DFT (r2SCAN) gives CaMg2As2 (P-3m1) a net magnetization of 0.00 μB/atom.
DFT (r2SCAN) predicts that ZrNbCo2H6 (Amm2, no. 38) has a max. atomic moment of 1.07 μ_B, a saturation magnetization of 0.00 T, an absolute spin polarisation at the Fermi level of 0.0 % and a lowest energy among non-FM spin configurations, referenced to FM of -25 meV per magnetic atom.
r²SCANh predicts that Mg2CdSb2 (P-4m2, no. 115) has a volume per atom of 29.2 Å3/atom.
PBEsol, quasi-harmonic to first order gives SrVTcB6 (Imm2, no. 44) a PBEsol coefficient of linear thermal expansion (CLTE) at 300 K, averaged over the three axes of 6.2 ppm/K, a PBEsol mean coefficient of linear thermal expansion (CLTE) between 300 and 1000 K of 8.2 ppm/K and a mode-averaged Grüneisen parameter at 300 K calculated with the PBEsol functional of 1.39.
r²SCAN+rVV10 gives RbAu3S2 (P-3m1) a volume per atom of 26.4 Å3/atom.
DFT-PBE predicts that KH3F4 (R-3c, no. 167) has a D_calc of 1.83 g/cm^3, a formation energy ΔE_cp relative to the most competing phases of 1 meV/atom and a cohesive energy E_c of 3.52 eV atom⁻¹.
DFT-PBE gives LaCuPdO4 (C2/c) a D_calc of 6.92 g/cm^3, a formation energy ΔE_cp relative to the most competing phases of -14 meV/atom, a cohesive energy E_c of 5.04 eV atom⁻¹ and a DOS at E_F of 0.30 per eV per atom.
Experimentally, Ga (Cmcm) has a volume of 18.63 Å³/atom (220 K, diffraction). DFT-PBE predicts that γ-elemental gallium has a volume per atom of 19.2 Å3/atom.
DFT (r2SCAN) gives Li2BeO2 (C2/c, no. 15) a net magnetization of 0.00 μB/atom.
DFT-PBE predicts that kappa-Fe3AlC (Pm-3m) has a volume per atom of 10.5 Å3/atom.
Experimentally, CuNi(CN)4 (Cmcm) has a band gap of 2.7 eV (powder, diffuse reflectance edge). r²SCAN+rVV10 predicts that CuNi(CN)4 (Cmcm) has a calculated bandgap energy of 1.18 eV.
As measured, KOH (P21/c) has a volume of 14.04 Å³/atom (diffraction). DFT-PBE predicts that monoclinic caustic potash (P21, no. 4) has a volume per atom of 14.5 Å3/atom.
G₀W₀@r²SCAN gives AgIr(SO4)2 (C2/m, no. 12) a smallest vertical quasi-particle gap at the G₀W₀ level with an r²SCAN reference of 4.30 eV and an E_g,dir − E_g (G0W0 on r2SCAN) of 0.01 eV.
r²SCANh gives Na4TiS4 (I-42m, no. 121) a volume per atom of 27.3 Å3/atom.
DFT (r2SCAN) predicts that Mg2SeS (R-3m) has a K_0 of 72 GPa.
DFT (r2SCAN) predicts that HoThAsS (P4/mmm) has a volume per atom of 23.9 Å3/atom.